Simulation summary

Task: estimate the r2SCAN result for Ag2CuAl4 (space group R-3m, #166).
Answer: ρ_calc 5.681 g/cm^3, average nearest-neighbor distance 2.600 Å, a 4.305 Å, c-axis lattice parameter 21.16 Å and average nearest-neighbor distance at the 11-coordinate Ag site 2.755 Å

Task: estimate the r2SCAN result for RbLiCdSe2 (space group I-4m2).
Answer: atomic volume 27.1 Å³/atom

Q: What does mTASK give for Ni4Ag5 (space group I4/mmm, #139) (on the lattice of Ni4Cu5)?
A: The density of states N(E) averaged over approximately EF ± 0.2 eV is 0.778 states/eV per atom.

Task: estimate the r²SCANh result for RbInS2 (space group R-3m, #166).
Answer: atomic volume 25.2 Å³/atom
Experimentally, RbInS2 (C2/c) has a volume of 29.33 Å³/atom (diffraction).

Q: What does PBEsol give for MnGeSe3 (space group Cmcm, #63)?
A: The magnetic moment per atom is 0.62 μB/atom.

Q: What does LDA give for As2SO2 (space group C2, #5) (+3% biaxial strain in the (001) plane)?
A: The effective mass of electrons is 0.82 mₑ.

Q: What does PBEsol give for Mo2NiCuAl4 (space group Amm2)?
A: The E_f is -0.23 eV per atom.

Task: estimate the MACE-MPA-0 (machine-learned potential) result for MoZr2N (space group Immm).
Answer: compression modulus 168 GPa